With r2SCAN meta-GGA, we obtain for tetragonal Cd2Y [I4/mmm, No. 139] a formation energy of -0.31 eV per atom.
Calculations on tetragonal CaMnS2 [P4/nmm, No. 129] with r2SCAN meta-GGA yield a formation energy of -1.66 eV per atom.
Calculations on KYS2 [R-3m] with r2SCANh yield a formation energy of -2.22 eV per atom.
Calculations on cubic Pt2ScZn [Fm-3m, No. 225] (no spin) with DFT (PBE) yield a formation energy of -0.92 eV per atom.
Calculations on tetragonal KO6U2 [I4/mmm, No. 139] with r2SCAN+U yield a formation energy of -3.17 eV per atom.
With r2SCAN meta-GGA, we obtain for orthorhombic CuS3ScSr [Cmcm, No. 63] a formation energy of -1.86 eV per atom.
With DFT (PBE), we obtain for Ta4RhB4 [C2/m] a formation energy of -0.74 eV per atom.
Calculations on tetragonal BaPd2Sb2 [I4/mmm, No. 139] with r2SCAN meta-GGA yield a formation energy of -0.86 eV per atom.
Calculations on orthorhombic Cd2In3NdPt3 [Amm2, No. 38] with r2SCAN meta-GGA yield a formation energy of -0.63 eV per atom.
Calculations on monoclinic Ca3Ga2N4 [C2/c, No. 15] with HSE06 hybrid DFT yield a formation energy of -0.76 eV per atom.
With r2SCAN0, we obtain for cubic F6GaLu [Fm-3m, No. 225] a formation energy of -3.75 eV per atom.
With r2SCAN+U, we obtain for CrO4V-III a formation energy of -2.37 eV per atom.
Calculations on monoclinic OS2Y2 [P2_1/c, No. 14] with r2SCAN meta-GGA yield a formation energy of -2.95 eV per atom.
Calculations on tetragonal C2CoNp [P4/nmm, No. 129] with r2SCAN meta-GGA yield a formation energy of -0.14 eV per atom.
Calculations on trigonal Be2FeNiO4 [P-3m1, No. 164] with r2SCAN+U yield a formation energy of -2.00 eV per atom.
With r2SCAN meta-GGA, we obtain for rhombohedral BLi3S3 [R3c, No. 161] a formation energy of -1.16 eV per atom.
Calculations on orthorhombic B2C3Lu3 [Cmcm, No. 63] with r2SCAN meta-GGA yield a formation energy of -0.64 eV per atom.
Calculations on orthorhombic Cu2S4SnTl2 [Ibam, No. 72] with r2SCAN+rVV10 yield a formation energy of -0.41 eV per atom.
With r2SCAN meta-GGA, we obtain for Fe4Co3Al [R-3m] a formation energy of -0.23 eV per atom.
Calculations on scheelite-type KO4Re with HSE06 hybrid DFT yield a formation energy of -1.87 eV per atom. In the lab, KO4Re (I41/a) shows a formation enthalpy of -1097 kJ/mol (evaluated thermochemical data).
Calculations on tetragonal Rh4SnTa3 [P4/mmm, No. 123] with DFT (PBE) yield a formation energy of -0.45 eV per atom.
With r2SCAN+rVV10, we obtain for orthorhombic Cs3Cu2O4 [Cmcm, No. 63] a formation energy of -1.23 eV per atom.
With r2SCAN+U, we obtain for Li2NiIO6 [P1] a formation energy of -1.20 eV per atom.
Calculations on triclinic F15Mn4 [P1, No. 1] with r2SCAN+U yield a formation energy of -2.46 eV per atom.
With r2SCAN meta-GGA, we obtain for LiNi3H5 [Cmcm] a formation energy of -0.14 eV per atom.
Calculations on monoclinic O4TaV [C2/m, No. 12] with r2SCAN meta-GGA yield a formation energy of -2.90 eV per atom.
Calculations on triclinic FeO3Ti [P-1, No. 2] with r2SCAN+U+rVV10 yield a formation energy of -2.60 eV per atom. As measured, FeO3Ti (ilmenite, R-3) has a formation enthalpy of -1232 kJ/mol, or -2.5538 eV/atom (298 K).
Calculations on Pb2AlBr7 [P31m] with r2SCAN+rVV10 yield a formation energy of -1.08 eV per atom.
Calculations on orthorhombic CaF6Pu [Amm2, No. 38] with r2SCAN meta-GGA yield a formation energy of -3.96 eV per atom.
Calculations on monoclinic NiO6Sr2Te [P2_1/c, No. 14] with r2SCAN meta-GGA yield a formation energy of -2.14 eV per atom.
Calculations on cubic Ga3Hf5Ni8 [Pm-3m, No. 221] with DFT (PBE) yield a formation energy of -0.47 eV per atom.
With r2SCAN meta-GGA, we obtain for rhombohedral LaO4Pa [R-3m, No. 166] a formation energy of -3.99 eV per atom.